First-principles data

* GeF2 (P212121, #19), under biaxial strain of -4.5% in the (100) plane: DFT (LDA) mean electron mass 0.96 m_e
* SnCd3S4 (Pm-3m, #221): DFT (r2SCAN) density of states within about 0.2 eV of the Fermi level 0.138 states/eV per atom
* TaNb2ZrSi8 (C222, #21), under biaxial strain of +2.4% in the (001) plane: DFT (r2SCAN) longest distance from Zr to its first shell of neighbours 3.321 Å, strain normal to the (001) plane -1.182 %
* Co5Re3 (Pmm2, #25), +2.4% biaxial (010) strain at constant perpendicular cell length: DFT-PBEsol mean distance to the nearest neighbour 2.536 Å, shortest distance from Re to its first shell of neighbours 2.532 Å, longest distance from Re to its first shell of neighbours 2.847 Å
* VW3Ta2C6 (Cm, #8), under biaxial strain of -2% in the (010) plane: PET-MAD-S 1.6 (machine-learned potential) volume 10 Å³/atom
* B1 SrSe: DFT-PBEsol bulk modulus 46 GPa; vs measured: bulk modulus 45 GPa (powder, high-pressure X-ray diffraction)
* AlCuPt2 (P4/mmm, #123), +2.4% uniaxial deformation along [001]: EAM (force field) (remark: doubtful: it relaxed to a cell whose proportions differ from the given one's by over 8%; without LO-TO splitting) top optical phonon 297 cm-1
* IrBa2O4 (I4/mmm, #139), +1.5% uniaxial deformation along [100]: DFT (LDA) density of states within about 0.2 eV of the Fermi level 0.485 states/eV per atom, energy relative to the unstrained cell 1.857 meV/atom, uniaxial stress, positive in tension 2.580 GPa
* AlB7P8 (P-6m2), at 2 GPa: PBE+D3(BJ) volume 15 Å³/atom
* cubic Na2S, under biaxial strain of -0.5% in the (001) plane: PBE0@PBE calculated smallest direct gap 4.107 eV
* α-Cr: DFT (r2SCAN) volume 11 Å³/atom; vs measured: volume 11.99 Å³/atom (diffraction)
* ordered Hf0.25Zr0.75N (R-3m, #166), -2.25% uniaxial deformation along [0001]: PET-OMat-S (machine-learned potential) volume 12 Å³/atom